Simulation summary

At the DFT-HSE06 level, Mg2AuInS4 (I-42m) (+2% biaxial strain in the (001) plane) shows a unit-cell edge length a of 5.883 Å, a cell parameter along the c axis of 10.89 Å, a theoretical density of 4.305 g/cc, a mean NN distance of 2.474 Å, a minimum first-shell coordination distance d_min of In of 2.473 Å and a first-shell In bond distance (max.) of 2.473 Å. At the DFT-PBEsol level, Nb₂Ir₅Al (Pmmm, no. 47) shows an atomic volume of 14.8 A^3/atom. According to SevenNet-0 (machine-learned potential), Ta2Co2AlP (I-42d) has a C44 of 20.48 GPa, a Poisson's ratio (Voigt–Reuss–Hill average) of 0.417, a longitudinal sound velocity vl (polycrystalline) of 4.825 km s⁻¹, a S-wave velocity of the polycrystalline material of 1.824 km s⁻¹ and an elastic-constant Debye temperature TD of 248.7 K. According to DFT-PBEsol, Ga₂Al₂NP₃ (P3m1, no. 156) (remark: doubtful: the gap is so narrow that the bands may be crossed or inverted) has a theoretical lowest direct bandgap of 0.102 eV. At the DFT-PBEsol level, BaAu₂Pb₂ (P2₁/m, no. 11) shows a formation energy of -0.47 eV per atom. According to DFT (LDA), C34H30N4S2 (P-1) (at 2 GPa) (remark: doubtful: the cell isn't fully relaxed) has an atomic volume of 8.0 A^3/atom. When C34H30N4S2 (P-1) at ambient pressure is measured, the volume is 10.35 Å³/atom (293 K, diffraction). At the DFT-PBEsol level, Sn2Te2Se (Cmc21) (-0.75% uniaxial strain along [100]) shows a theoretical band-gap energy of 0.00 eV. At the DFT-HSE06 level, AgZnNbO₄ (I4̄, no. 82) shows an atomic volume of 16.9 A^3/atom. According to DFT (LDA), In₂SSe₂ (R3m, no. 160) (same cell size and shape as Sb₂SSe₂) has a theoretical band-gap energy of 0.23 eV. According to MEAM (force field), Mn₃Fe₂Ni₂ (R3m, no. 160) has a bulk elastic modulus of 160 GPa. According to r2SCAN+D3(BJ), La₂PbI₂ (R3̄m, no. 166) has a formation energy of -1.55 eV per atom. According to PET-OMat-S (machine-learned potential), BeCd₅Te₆ (P3m1, no. 156) has an atomic volume of 34.1 A^3/atom.